DFT results

| Crystal | Symmetry | Method | Smallest direct gap from eigenvalue self-consistent GW0 [eV] | measured |
|---|---|---|---|---|
| BPO4 | P61 | evGW0 from r2SCAN | 11.02 | - |
| LiB3O5 | C2 | evGW0 from PBE | 11.03 | LiB3O5 (Pna21): band gap 7.78 eV (298 K, direct) |
| NaBaP | P-62m | evGW0 from r2SCAN | 1.91 | - |
| monoclinic LiBO2 | P21/c | evGW0 from r2SCAN | 9.56 | optical gap 7.56 eV (vacuum-UV transmission cutoff) |
| tetragonal MgAl2S4 | I-4 | evGW0 from PBE | 5.41 | MgAl2S4 (Pnma): optical gap 4.33 eV (at 13 K, by optical absorption, on a single crystal) |
| PbReO4F | P21 | evGW0 from PBE | 6.05 | - |
| orthorhombic SiNH | Iba2 | evGW0 from PBE | 8.18 | - |
| hexagonal K3As | P63/mmc | evGW0 from r2SCAN | 1.11 | - |